r2SCAN meta-GGA predicts that InHg2AgSe3S (Cm, No. 8) has a cell volume per atom of 27.9 Å³/atom.

MACE-MPA-0 (machine-learned potential) predicts that Pb5S2Se2Te (R3m) (-1% uniaxial strain along [0001]) has a cell volume per atom of 29.9 Å³/atom.

rev-vdW-DF2 predicts that BN (P63/mmc) (started as NiAs type) has a calculated E_gap of 1.51 eV. When BN (phase not stated) is measured, the band gap is 6.0 eV (indirect).

r2SCAN+D3(BJ)-ATM gives ZnMg3Si4O12 (C2, No. 5) (remark: doubtful: it includes the strain energy of another functional's geometry) an alloy formation enthalpy from the Ibam parent compounds ZnSiO3 and MgSiO3 of -2.118 meV/atom.

evGW0@r2SCAN gives RuTaAs (F-43m, No. 216) (-1.5% biaxial strain in the (111) plane) a calculated Eg^dir of 1.563 eV.

DFT (PBEsol) predicts that CuAgSr2As2 (P-6m2, No. 187) has a second-order elastic constant C44 of 33.96 GPa, a Poisson's ratio (Voigt–Reuss–Hill average) of 0.237, a vL (polycrystal) of 4.290 km s⁻¹, a transverse sound velocity vt of the polycrystalline aggregate of 2.520 km s⁻¹ and a θD^el of 292.6 K.

HSE06 hybrid DFT gives Zn3CdO8 (R-3) a cell volume per atom of 10.4 Å³/atom.

r2SCAN meta-GGA predicts that Cr2TiCN2 (P3m1, No. 156) (remark: without LO-TO splitting) has a top zone-centre optical mode of 778 1/cm.

DFT (PBEsol) gives SnAgSb (F-43m, No. 216) (+2.25% uniaxial strain along [001]) (remark: doubtful) a frequency of the lowest Γ-point optical mode (negative values denote imaginary frequencies) of 59.98 1/cm.

DFT-LDA gives hawleyite (cadmium sulfide) (+1% uniaxial strain along [001]) a cell volume per atom of 24.4 Å³/atom. Measurements on unstrained CdS (F-43m) find a volume of 24.81 Å³/atom (diffraction).

EAM (force field) gives CuTa3 (P4/mmm, No. 123) a compression modulus of 142 GPa.

HSE06 hybrid DFT predicts that Ga2SeTe2 (Imm2, No. 44) (+3% biaxial strain in the (001) plane) has a calculated Eg^dir of 1.789 eV. Experimentally, unstrained Ga2SeTe2 (defect zincblende with ordered vacancy planes, F-43m) has a band gap of 1.22 eV (optical transmission and reflectance).

r2SCAN+D4 predicts that Na3TeF (Pm-3m, No. 221) (+3.6% uniaxial strain along [111]) has a strain energy Es of 4.425 meV/atom and a σ (uniaxial, tension positive) of 1.921 GPa.

r2SCAN meta-GGA gives Al2SiO5 (Cmcm) (on the lattice of Al2TiO5) a mean nearest-neighbour (NN) spacing of 1.815 Å and an average Si-site bond length (6 nearest neighbors) of 1.864 Å.

HSE06+BSE gives Mg2GeO4 (P-3m1) a lowest direct exciton binding energy of 0.695 eV and an index of refraction n at a wavelength of 589 nm accounting for electron-hole attraction of 1.818. Experimentally, Mg2GeO4 (spinel, Fd-3m) has a refractive index of 1.768 (at 589 nm).

r2SCAN+rVV10 predicts that TiRhCuAl (F-43m) has a DOS within ~0.2 eV of EF of 0.742 states/eV per atom, a mean Fermi speed of 3.092 10⁵ m/s, an orientationally averaged unscreened plasma frequency of 3.919 eV and a product of resistivity and electron mean free path, averaged over directions of 10.68 10⁻¹⁶ Ω m².

HSE06 hybrid DFT predicts that Cu2ZnHfSe4 (I-4) has a cell volume per atom of 23.5 Å³/atom.

AM05 gives AlGaO2 (R-3m, No. 166) a DOS within ~0.2 eV of EF of 0.022 states/eV per atom.

DFT (PBEsol) predicts that SnLu4N2S (P-6m2, No. 187) has a cell volume per atom of 17.2 Å³/atom.

HSE06 hybrid DFT gives Sn4SSeTe2 (R-3m, No. 166) (on the lattice of Pb4SSeTe2) a calculated E_gap of 0.23 eV.

r2SCAN+rVV10 predicts that tellurium dioxide (Fdd2, No. 43) (+3% biaxial strain in the (001) plane) has a cell volume per atom of 15.8 Å³/atom. In the lab, unstrained TeO2 (P41212) shows a volume of 14.66 Å³/atom (diffraction).

PET-OMat-S+D3(BJ) (machine-learned potential) predicts that Pb2CdMgP4 (I-4, No. 82) has an isotropic shear modulus μ (Hill approximation) of 20.62 GPa, an isotropic Young's modulus in the Voigt–Reuss–Hill (VRH) scheme of 54.77 GPa, a second-order elastic constant C11 of 68.14 GPa, a second-order elastic constant C12 of 45.55 GPa, a second-order elastic constant C13 of 44.95 GPa and a second-order elastic constant C33 of 70.24 GPa.

MACE-MPA-0 (machine-learned potential) predicts that ZnLiZrSc (P4mm, No. 99) (remark: doubtful: it relaxed to a cell whose proportions differ from the given one's by over 8%) has an E_form of -0.04 eV atom⁻¹.

DFT (PBEsol) predicts that Cs2N3Br (P4/mbm) (remark: doubtful) has a mh* (harmonic average over directions) of 3.093 m0.